K3ScSi2O7 in P63/mmc
functional: DFT (r2SCAN)
pressure coefficient of the band gap dE_g/dP: 16.4 meV/GPa
calculated dE_g/d ln V: -1.79 eV
calculated dE_g^dir/d ln V: -1.79 eV
bulk modulus under hydrostatic loading: 109 GPa

GaAu2Ca8 in Cm, No. 8
functional: DFT (r2SCAN)
ρλ product along the least favorable axis: 39.8 ×10⁻¹⁶ Ω m²

Fe2MnCrN in P4/mmm, No. 123
functional: DFT (r2SCAN)
absorption cross section per unit volume of a small sphere in water from 400 to 700 nm: 14 μm²/μm³
absorption cross section per unit volume of a small sphere in water from 700 to 1350 nm: 5.8 μm²/μm³

Zn2Cu4Hf3 in C2/m, No. 12
functional: DFT (r2SCAN)
interband imaginary permittivity ε″ at 0.5 eV: 52
interband imaginary permittivity ε″ at 0.75 eV: 36
interband imaginary permittivity ε″ at 1 eV: 35
interband imaginary permittivity ε″ at 1.25 eV: 31
interband imaginary permittivity ε″ at 1.5 eV: 26
interband imaginary permittivity ε″ at 2 eV: 23

BiGaY2 in Cmcm, No. 63
functional: r2SCAN+rVV10
magnitude of the Bi quadrupole coupling constant: 23.6 MHz
frequency of the uppermost Bi NQR line: 3.83 MHz

LaC2AtO6 in C2/c
functional: DFT (r2SCAN)
calculated E_gap: 3.03 eV

NpMgRb2S4 in P2/m, No. 10
functional: r2SCAN+rVV10
average electron effective mass: 7.30 m_e

PdMn2Sc3Ge3 in Amm2, No. 38
functional: DFT (r2SCAN)
elastic constant C11: 171 GPa
elastic constant C12: 58.1 GPa
elastic constant C13: 82.2 GPa
elastic constant C22: 172 GPa
elastic constant C23: 65.2 GPa
elastic constant C33: 179 GPa

NiLaPO in P4/nmm, No. 129
functional: DFT (r2SCAN)
cell volume per atom: 16.6 A^3/atom
observed: volume 16.58 Å³/atom (296 K, diffraction)

Sn2MgCaSe4 in P2/m, No. 10
functional: r2SCAN+rVV10
hole eff. mass (2° from ab-plane normal): 0.20 m_e
effective mass of holes in the b direction: 0.34 m_e
effective mass of holes at 2° to the a-axis: 0.35 m_e

C11H8N4 in P2_1/m, No. 11
functional: hybrid DFT (HSE06)
calculated E_gap: 1.78 eV

TiMg2O4 in Pbam, No. 55
functional: DFT (r2SCAN)
main component V_zz of the EFG tensor at Mg: 1.43 ×10²¹ V/m²
Mg-site field-gradient asymmetry parameter: 0.67
magnitude of the Mg quadrupole coupling constant: 6.88 MHz
frequency of the uppermost Mg NQR line: 1.92 MHz
main component V_zz of the EFG tensor at Ti: 1.94 ×10²¹ V/m²
Ti-site field-gradient asymmetry parameter: 0.16

Cu2TeS in R3m
functional: DFT (r2SCAN)
mean Bader atomic volume of copper: 14.3 Å3
mean Bader atomic volume of tellurium: 30.8 Å3
mean Bader atomic volume of sulfur: 23.3 Å3

ZnCuFe in I4mm, No. 107
functional: DFT (r2SCAN)
interband imaginary permittivity ε″ at 0.5 eV: 67
interband imaginary permittivity ε″ at 0.75 eV: 36
interband imaginary permittivity ε″ at 1 eV: 22
interband imaginary permittivity ε″ at 1.25 eV: 13
interband imaginary permittivity ε″ at 1.5 eV: 12
interband imaginary permittivity ε″ at 2 eV: 9.7

In5Ti2Hf5 in C2/m, No. 12
functional: DFT (r2SCAN)
electron population outside the atomic regions per formula unit: 0.28

Rh6BaSiSb3 in P-6m2, No. 187
functional: DFT (r2SCAN)
N(E_F): 0.36 per eV per atom

Cu2FeOCl2 in Cmc21
functional: r2SCAN+U
E_hull: 140 meV atom⁻¹
D_calc: 4.42 g/cm^3

Cd2SeS in P-4m2, No. 115
functional: GW (G0W0@r2SCAN)
calculated E_gap: 2.02 eV

CdLi2SiS4 in I-4, No. 82
functional: r2SCAN shifted to the HSE06 gap
long-wavelength index of refraction: 2.11
ε_∞: 4.45
n at 589 nm: 2.18
double refraction at long wavelengths: 0.014
optical birefringence at 589 nm: 0.019
constringence: 22

AlNiY3 in Pnma, No. 62
functional: DFT (r2SCAN)
distance between the nearest nickel and aluminum atoms: 2.42 Å
distance between the nearest yttrium and nickel atoms: 2.82 Å

monoclinic LiV2P3O12
functional: r2SCAN+U
T_C: 17 K
mean-field transition temperature T_MF: 27 K
asymptotic Curie temperature: 27 K
energy width of the spin-wave spectrum: 23 meV
spin-wave stiffness: 44 meV Å²
exchange stiffness constant A_ex: 0.17 pJ/m

VZrAs in P2_1/m, No. 11
functional: DFT (r2SCAN)
average partial charge on zirconium by Bader partitioning: 1.29 e
average partial charge on vanadium by Bader partitioning: 0.50 e
average partial charge on arsenic by Bader partitioning: -1.79 e

BiY3S2 in P-3m1, No. 164
functional: DFT (r2SCAN)
Fermi-level density of states g(E_F) in the presence of SOC: 0.34 per eV per atom

Co4Ni3 in P63/m
functional: DFT (r2SCAN)
modulus of elasticity in shear: 101 GPa
elastic modulus: 263 GPa
lateral contraction ratio ν: 0.30
D_calc: 9.22 g/cm^3
bulk modulus under hydrostatic loading: 224 GPa
Ranganathan–Ostoja-Starzewski anisotropy index: 0.12